Simulation summary

compound & space group & system & theory & transverse speed of sound in a polycrystal [km/s] & elastic Debye temperature [K] & measured \\
\hline
Ag2InGaTe4 & I-4 & - & PET-OMAD-S (machine-learned potential) & 1.661 & 175.5 & - \\
HfGe3O8 & Immm & - & DFT-PBEsol & 3.993 & 610.4 & - \\
KLi3Br4 & Pm-3m & - & DFT-PBEsol & 2.034 & 230.6 & - \\
Rb6Te2Se & Immm & - & DFT (LDA) & 1.326 & 125.1 & - \\
YLuPt2Sb2 & P-4m2 & - & PET-OMAD-S (machine-learned potential) & 2.205 & 257.8 & - \\
SrGaGeH & P3m1 & (0001)-plane biaxial strain: +1% & DFT-PBEsol & 2.842 & 350.3 & - \\
Ir3Pd & Pm-3m & - & PET-OMAD-S (machine-learned potential) & 2.861 & 392.9 & - \\
rhombohedral Al4C3 & R-3m & +0.5% biaxial strain in the (0001) plane & DFT-PBEsol & 6.180 & 899.4 & - \\
Al3In & Pm-3m & - & PET-OMAD-S (machine-learned potential) & 1.958 & 248.3 & - \\
ordered Na1.75Li0.25Se & P-43m & - & DFT-PBEsol & 2.333 & 264.3 & - \\
TaTiC2 & P4/mmm & - & DFT-PBEsol & 4.631 & 696.8 & - \\
TaVAl6 & Cmmm & - & PET-OMAD-S (machine-learned potential) & 4.075 & 543.2 & - \\
In2GaN3 & Immm & - & DFT-PBEsol & 3.667 & 536.2 & - \\
CaPb & P4/mmm & - & DFT-PBEsol & 1.668 & 180.6 & - \\
ordered Sc0.5Al0.5N & P-4m2 & (001)-plane biaxial strain: +2% & DFT-PBEsol & 4.182 & 603.4 & - \\
ordered Ta0.5Nb0.5RuSb & P-4m2 & - & PET-OMAD-S (machine-learned potential) & 2.399 & 300.2 & - \\
ordered Li2Se0.75S0.25 & Pm-3m & - & PET-OMAD-S (machine-learned potential) & 3.116 & 399.3 & - \\
Sr3CaO4 & Pm-3m & - & DFT-PBEsol & 3.670 & 478.7 & - \\
Ca3MgS4 & Pm-3m & - & PET-OMAD-S (machine-learned potential) & 3.981 & 473.5 & - \\
CuRh & P4/mmm & - & PET-OMAD-S (machine-learned potential) & 2.551 & 367.7 & - \\
ordered Zn0.25Cd0.75S & P-43m & - & DFT-PBEsol & 2.086 & 244.8 & - \\
zincblende ZnSe & - & uniaxial [111] strain of +1% & DFT-PBEsol & 2.317 & 273.5 & unstrained ZnSe (F-43m): transverse speed of sound 2.46 km/s, Debye temperature 271 K (calorimetric, low-temperature heat capacity) \\
Ca4SO3 & Pm-3m & - & DFT-PBE & 4.479 & 575.6 & - \\
ordered LiZnAs0.25P0.75 & P-43m & - & PET-OMAD-S (machine-learned potential) & 3.509 & 461.1 & - \\